Computed values

Within r2SCAN+rVV10, monoclinic Ra-In-Bi compound Ra3In2Bi4 in #12 is found to have a mean atomic volume of 40.6 Å³/atom.
monoclinic thallium silver uranium sulfide Tl2AgUS4 in #10 was studied in r2SCAN+rVV10, where its mean atomic volume equals 24.3 Å³/atom.
monoclinic thallium cadmium chloride Tl2Cd3Cl8 in #12 was studied in r2SCAN+rVV10, where its mean atomic volume equals 29.2 Å³/atom.
tetragonal La-Y-Al compound LaY4Al in #123 was studied in r2SCAN, where its mean atomic volume equals 31.1 Å³/atom.
Within r2SCAN+rVV10, tetragonal francium sodium iodide Fr2NaI in #123 is found to have a mean atomic volume of 59.5 Å³/atom.
Within r2SCAN+rVV10, Cs2AgLuCl6 in Fm-3m is found to have a mean atomic volume of 29.2 Å³/atom.
trigonal barium lutetium technetium oxide Ba3Lu2TcO9 in #164 was studied in r2SCAN, where its mean atomic volume equals 14.8 Å³/atom.
Within r2SCAN, KGaH4 in Pnma is found to have a mean atomic volume of 14.8 Å³/atom. Experiment gives it a volume of 15.26 Å³/atom (diffraction).
cubic Zr6AsCl15 in #229 was studied in r2SCAN, where its mean atomic volume equals 24.6 Å³/atom.
monoclinic sodium silver osmium chloride Na2AgOsCl8 in #10 was studied in r2SCAN+rVV10, where its mean atomic volume equals 24.2 Å³/atom.
Within r2SCAN, TiGaAl in Cmcm is found to have a mean atomic volume of 15.8 Å³/atom.
Within r2SCAN+rVV10, Na2CaNpSe4 in P2/m is found to have a mean atomic volume of 25.7 Å³/atom.
Within r2SCAN+rVV10, Ca3AlBi3 in Cmce is found to have a mean atomic volume of 31.8 Å³/atom.
Within r2SCAN, orthorhombic Ca-Al-Sn compound Ca3Al2Sn2 in #71 is found to have a mean atomic volume of 28.2 Å³/atom.
MgTiRhPt in F-43m was studied in r2SCAN, where its mean atomic volume equals 15.0 Å³/atom.
hexagonal AlK6Te4Cl in #186 was studied in r2SCAN+rVV10, where its mean atomic volume equals 35.3 Å³/atom.
Within r2SCAN+rVV10, monoclinic lead copper chloride Pb2Cu2Cl7 in #12 is found to have a mean atomic volume of 27.2 Å³/atom.
monoclinic calcium palladium oxide CaPdO3 in #11 was studied in r2SCAN, where its mean atomic volume equals 11.3 Å³/atom.
Within r2SCAN, tetragonal lanthanum cobalt germanide LaCo2Ge2 in #139 is found to have a mean atomic volume of 17.3 Å³/atom.
tetragonal rubidium neptunium oxide Rb2NpO4 in #139 was studied in r2SCAN, where its mean atomic volume equals 18.6 Å³/atom.
Within r2SCAN, tetragonal Hf-Nb compound HfNb in #129 is found to have a mean atomic volume of 20.1 Å³/atom.
Ni5ZnSe in P4/mmm was studied in r2SCAN, where its mean atomic volume equals 12.0 Å³/atom.
orthorhombic Mg-Ni-Ga compound Mg2NiGa3 in #63 was studied in r2SCAN, where its mean atomic volume equals 15.8 Å³/atom.
Within r2SCAN, orthorhombic Ni-Cu-Ga compound Ni3Cu2Ga8 in #65 is found to have a mean atomic volume of 14.3 Å³/atom.